Computed values

BaCuZnPTe (Pnma, no. 62) was studied in HSE06+D3, where its formation enthalpy equals -0.9 eV per atom.
Within SCAN, Sc2Ru5RhAl4 (P-3m1) is found to have a crystal density of 7.92 g/cm3 and a DOS(EF) of 0.79 per eV per atom.
Within r²SCAN, rock-salt niobium monocarbide (Fm-3m, no. 225) is found to have a crystal density of 7.74 g/cm3, a cohesive energy Ec of 7.66 eV per atom and a DOS(EF) of 0.35 per eV per atom. In the lab, it shows a density of 7.82 g/cm³ (cubic, 298 K) and a cohesive energy of 8.16 eV per atom (NaCl type).
The (1 1 3) surface plane of Ba₃AgCdS₃F₃ (P-4m2, no. 115) was studied in r²SCAN, where its surface energy equals 0.6 J m⁻².
Within r²SCAN, the cobalt ruthenium aluminum telluride Co₂RuAl₂Te (P4/nmm, no. 129) is found to have a formation enthalpy of -0.3 eV per atom.
Within r²SCAN+U, scaled to measurement, the magnesium zinc selenide MgZn₄Se₅ (Imm2, no. 44) (ion: Mn2+) is found to have an Eem(Mn²⁺) from r²SCAN+U of 1.58 eV.
the sodium strontium tin selenide NaSr₄SnSe₄ (I-4, no. 82) was studied in r²SCAN, where its formation enthalpy equals -1.9 eV per atom.
the potassium gallium arsenide K₉Ga₂₅As₂₀ (P-43m, no. 215) was studied in HSE06, where its calculated bandgap equals 0.7 eV.
BaAc₂GeSe₂ (Pmmn, no. 59) was studied in r²SCAN+rVV10, where its net magnetic moment μ equals 0.0 Bohr magnetons per atom.
Within r²SCAN, the magnesium chromium boride MgCrB₄ (Immm, no. 71) is found to have a highest magnetic moment on any atom of 2.00 μB, a μ0M of 0.00 T, an absolute spin polarisation at the Fermi level of 0.00 % and a ferromagnetic stabilization energy relative to the lowest competing magnetic order of -80 meV per magnetic atom.
Within r²SCAN+rVV10, SrLaY₂NiBi₃S (R3m, no. 160) is found to have a crystal density of 7.25 g/cm3, a formation energy ΔEcp relative to the most competing phases of 81 meV atom⁻¹, a cohesive energy Ec of 4.66 eV per atom and a DOS(EF) of 0.25 per eV per atom.
(COS)₂(CO₂)₉ (P-1, no. 2) was studied in HSE06, where its calculated lowest direct bandgap equals 6.02 eV.
Within r²SCAN, TiNi₆Pt₄ZnAl₈ (P-6m2, no. 187) is found to have a mean atomic volume of 13 A^3/atom.
Within r²SCAN, CrMnPt2 (P4/mmm) is found to have a modulus of elasticity in shear of 112 GPa and a Young's modulus (Y) of 280 GPa.
Cs2Pb2O3 (Pnma) was studied in HSE06, where its calculated lowest direct bandgap equals 3.39 eV, its calculated Eg^SOC equals 3.31 eV, its crystal density equals 5.89 g/cm3 and its formation energy ΔEcp relative to the most competing phases equals -51 meV atom⁻¹.
Within r²SCAN+rVV10, the cesium gold hydride Cs₂AuH₂ (I4/mmm, no. 139) is found to have a modulus of elasticity in shear of 4 GPa and a Young's modulus (Y) of 10 GPa.
wolframite-type MgWO4 (P2/c) was studied in r²SCAN, where its calculated bandgap equals 3.8 eV. In the lab, it shows a band gap of 4.06 eV (wolframite, monoclinic).
The (1 1 1) surface plane of rhodium platinum germanide RhPtGe₂ (Pmn2₁, no. 31) was studied in r²SCAN, where its surface energy equals 1.6 J m⁻².
Within r²SCAN, the zirconium niobium selenide ZrNbSe (P4/nmm, no. 129) is found to have a formation enthalpy of -0.9 eV per atom.
Within r²SCANh, Zn8Ge6IrSbO24 (P-1) is found to have a calculated Eg^SOC of 1.48 eV, a crystal density of 7.24 g/cm3 and a formation energy ΔEcp relative to the most competing phases of 122 meV atom⁻¹.
Ta2PtC (P63/mmc) was studied in r²SCAN, where its incompressibility equals 270 GPa.
CsAlOTe (Cmcm, no. 63) was studied in HSE06, where its calculated bandgap equals 3.2 eV.
Within HSE06, Zr₂O₂SeS (P4/nmm, no. 129) is found to have a calculated lowest direct bandgap of 1.36 eV.
Within r²SCAN, ZnGa2GeAsP3 (Cmc21) is found to have a calculated lowest direct bandgap of 1.45 eV.